stannite CdCu2S4Sn, point defect Ca_Cu, with 25% calcium; DFT-LDA; calculated widest gap near the Fermi level 0.514 eV; calculated gap between filled and empty levels 0.000 eV [experiment: undoped CdCu2S4Sn (tetragonal, I-42m): band gap 1.38 eV]
6R-S2Ta, point defect Cd_Ta (site 2 of 2), substitution level 1/8; optB88-vdW; substitution energy 4.27 eV
Cd2Se3TeZn2 [Pm], neutral point defect Te_Cd (site 3 of 4), 32-atom supercell, referenced to the pure elements; MACE-MPA-0 (machine-learned potential); defect formation energy 2.39 eV
Co-Pd compound CoPd5 [Cmmm]; MEAM (force field); volume 14.0 Å³ per atom
Mg-Bi compound Mg3Bi2 [R-3c]; PET-MAD-S 1.6 (machine-learned potential); shear modulus (Hill average) 16.54 GPa; Young's modulus (Hill average) 42.37 GPa; elastic constant C11 77.36 GPa; elastic constant C12 33.21 GPa; elastic constant C13 14.60 GPa; elastic constant C33 37.61 GPa [experiment: Mg3Bi2 (P-3m1): shear modulus 13.4 GPa (resonant ultrasound spectroscopy), Young's modulus 36 GPa (by resonant ultrasound spectroscopy)]
Mn-Co-Pt-Ni compound Mn3Co2Pt3Ni4 [P4mm], point defect Ag_Ni (next to 4 Mn, 4 Ni and 4 Pt), with 25% silver; vdW-DF; density of states within about 0.4 eV of the Fermi level 1.027 states/eV per atom; spin polarisation near the Fermi level -19.23 %; net spin moment of the cell 16.19 μB; largest spin moment on one atom 3.754 μB
Mg-Y-Pd-Au compound Mg3Y3Pd2Au [P-62m]; HSE06 hybrid DFT; density of states within about 0.2 eV of the Fermi level 0.698 states/eV per atom
Nb-Ru-Ni-Al compound NbRuNiAl [F-43m], (110) facet, 4.3 Å slab; DFT-LDA; work function 4.57 eV
AlGaMgSe2Te2 [P1], point defect Bi_Se (site 1 of 2), substitution level 1/10; DFT (PBEsol) (remark: doubtful); calculated widest gap near the Fermi level 0.706 eV
niobium vanadium boride (NbVB) [I4/mmm], (001) facet, 19.5 Å slab; r2SCAN meta-GGA; surface energy 3.20 J/m²
Ba-Ag compound Ba5Ag [P4/mmm], (110) facet, 11.7 Å slab; PET-MAD-S 1.6 (machine-learned potential); surface energy 0.32 J/m²
wurtzite InN, point defect Mo_In, substitution level 1/18; PET-OMat-S (machine-learned potential); substitution energy 0.61 eV
Ni-Cu-Al compound Ni4Cu3Al [I4/mmm], (100) facet, 5.4 Å slab; HSE12s; calculated band gap 0.00 eV
BiGeSbTe4 [P21/m]; rev-vdW-DF2; volume 31.9 Å³ per atom
Sc-Ru-Zn compound Sc4RuZn [P4/mmm], neutral point defect Ru_Sc (4-fold site), 24-atom simulation cell; r2SCAN meta-GGA; mean outward shift of the defect site's first shell of neighbours -0.409 Å; largest shift of a host atom 0.410 Å
Sr-Mg-Sn compound Sr2Mg6Sn3 [P31m], neutral point defect Sn_Sr, 33-atom supercell, referenced to the pure elements; HSE06 hybrid DFT (remark: doubtful: it includes the strain energy of another functional's geometry); defect formation energy 2.62 eV
scandium thallium indium bromide (ScTl2InBr6) [R3], point defect Se_Br (site 2 of 2), substitution level 1/18; r2SCAN+rVV10; net spin moment of the cell 1 μB; largest spin moment on one atom 0.254 μB
strontium germanide (SrGe2) [Pnma], neutral point defect V_Sr (11-fold site), in the germanium-rich limit, using a cell of 24 atoms; TM (remark: doubtful: it includes the strain energy of another functional's geometry); defect formation energy 2.54 eV
calcium magnesium mercury oxide (CaMg2Hg3O6) [C2/m]; r2SCAN meta-GGA; energy of formation -1.75 eV per atom
Ti-Nb-Ru compound Ti2NbRu3, film with its surfaces parallel to the (110) planes, roughly 9 Å in thickness, corresponding to a {110} face of the cubic parent; rev-vdW-DF2; work function 4.79 eV
vanadium selenide (VSe2) [P-6m2]; DFT-LDA; density of states within about 0.4 eV of the Fermi level 0.684 states/eV per atom; spin polarisation near the Fermi level -8.93 %; largest spin moment on one atom 0.642 μB
Cd4Mg3Se2Te5 [P1], point defect Hg_Cd (site 1 of 4), substitution level 1/8; rSCAN (remark: doubtful: it includes the strain energy of another functional's geometry); substitution energy 0.75 eV
ordered Cd0.75Hg0.25Te [Pmm2]; PBEsol+D3; calculated widest gap near the Fermi level 0.441 eV; calculated gap between filled and empty levels 0.441 eV [experiment: Cd0.75Hg0.25Te (alloy, F-43m): optical gap 1.03 eV (film, electrodeposited, annealed at 300 C, optical absorption)]
ordered Cd0.4Zn0.6S (100) surface [C2], 17.6 Å slab; PBEsol+D3(BJ); electron affinity 4.59 eV